Simulation summary

DFT-LDA predicts that titanium vanadium nickel silicide (TiV₂NiSi₂) (#166) has a density of states within about 0.4 eV of the Fermi level of 1.105 states/eV per atom.
HISS predicts that Nb_Zr in intermetallic ZrNiGa (#189) (substitution level 1/9) has a density of states within about 0.4 eV of the Fermi level of 0.297 states/eV per atom.
DFT (PBEsol) gives Re_In in indium bismuthide (InBi) (#129) (x_Re = 12.5%) a density of states within about 0.4 eV of the Fermi level of 0.646 states/eV per atom.
r2SCAN meta-GGA gives a neutral Pd vacancy in HfPtPd2 (Cmcm) (32-atom cell) a density of states within about 0.4 eV of the Fermi level of 0.291 states/eV per atom.
r2SCAN+rVV10 predicts that Cl_O (site 4 of 8) in niobium tungsten vanadium oxide (NbWV₂O₈) (#8) (substitution level 1/24) has a density of states within about 0.4 eV of the Fermi level of 0.238 states/eV per atom, a spin polarisation near the Fermi level of 81.51 %, a net spin moment of the cell of 15.98 μB and a largest spin moment on one atom of 1.952 μB.
HSE06 hybrid DFT predicts that NiPt (C2/m) has a density of states within about 0.4 eV of the Fermi level of 0.382 states/eV per atom, a spin polarisation near the Fermi level of -34.17 % and a largest spin moment on one atom of 1.207 μB. Experiment gives Ni0.5Pt0.5 (alloy, Fm-3m) an ordered moment of 0.28 μB (for Ni, magnetic diffuse neutron scattering).
DFT (PBEsol) gives a neutral Rh-on-Ti antisite in TiIrRhGa (I-4m2) (32-atom cell) a density of states within about 0.4 eV of the Fermi level of 0.338 states/eV per atom.
r2SCAN meta-GGA gives Sn substituting for Mg (14-fold site) in Mg5PdAl (P4/mmm) (1 in 20) a density of states within about 0.4 eV of the Fermi level of 0.321 states/eV per atom.
DFT-LDA predicts that A15 Nb₃Ir has a density of states within about 0.4 eV of the Fermi level of 0.781 states/eV per atom.
DFT (PBEsol) gives In_Ga in intermetallic RhCoZnGa (#216) (substitution level 1/8) a density of states within about 0.4 eV of the Fermi level of 0.635 states/eV per atom.
r2SCAN meta-GGA predicts that hafnium tantalum nitride (HfTaN₂) (#164) has a density of states within about 0.4 eV of the Fermi level of 0.408 states/eV per atom.
HISS gives Bi_S (site 7 of 7) in S7 Se1 Sn1 W3 (#156) (substitution level 1/21) a density of states within about 0.4 eV of the Fermi level of 0.130 states/eV per atom.
HISS predicts that fct CoPt has a density of states within about 0.4 eV of the Fermi level of 0.355 states/eV per atom, a spin polarisation near the Fermi level of -44.20 % and a largest spin moment on one atom of 2.425 μB. Experiment gives it an ordered moment of 1.7 μB (for Co, on a powder).
r2SCAN meta-GGA predicts that intermetallic MgRuGa₂ (#14) has a density of states within about 0.4 eV of the Fermi level of 0.380 states/eV per atom.
r2SCAN meta-GGA gives RuRhCo3 (Cm) a density of states within about 0.4 eV of the Fermi level of 0.974 states/eV per atom, a spin polarisation near the Fermi level of -28.93 % and a largest spin moment on one atom of 2.064 μB.
r2SCAN meta-GGA gives Sn_Nb in scandium niobium oxide (Sc₃NbO) (#166) (substitution level 1/7) a density of states within about 0.4 eV of the Fermi level of 0.846 states/eV per atom.
r2SCAN+rVV10 predicts that intermetallic MnRh₂Ga (#225) has a density of states within about 0.4 eV of the Fermi level of 0.572 states/eV per atom, a spin polarisation near the Fermi level of 61.43 % and a largest spin moment on one atom of 3.814 μB.
SCAN+rVV10 gives titanium rhodium phosphide (TiRhP) (#157) a density of states within about 0.4 eV of the Fermi level of 0.603 states/eV per atom.
r2SCAN meta-GGA predicts that Sc4Sb2PS (Cmmm) has a density of states within about 0.4 eV of the Fermi level of 0.319 states/eV per atom, a shear modulus (Hill average) of 50.77 GPa, a Young's modulus (Hill average) of 126.0 GPa, an energy of mixing from Sc4Sb3S and Sc4P3S in the Cmmm structure of 86.26 meV/atom, a Poisson's ratio (Hill average) of 0.241 and a longitudinal speed of sound in a polycrystal of 5.713 km/s.
optPBE-vdW gives calcium zinc gallium germanide (Ca₂Zn₃GaGe₄) (#115) a density of states within about 0.4 eV of the Fermi level of 0.236 states/eV per atom.
DFT (PBEsol) predicts that a neutral La interstitial in LaRu2GeP (I4mm) (25-atom cell) has a density of states within about 0.4 eV of the Fermi level of 0.412 states/eV per atom.
vdW-DF-cx predicts that intermetallic CaYZn₄ (#71) has a density of states within about 0.4 eV of the Fermi level of 0.616 states/eV per atom.
r2SCAN meta-GGA predicts that As_Sn in nickel gold tin antimonide (NiAuSnSb) (#156) (substitution level 1/9) has a density of states within about 0.4 eV of the Fermi level of 0.421 states/eV per atom.
rev-vdW-DF2 gives Mg_Au in intermetallic CaAuBi (#36) (substitution level 1/8) a density of states within about 0.4 eV of the Fermi level of 0.301 states/eV per atom.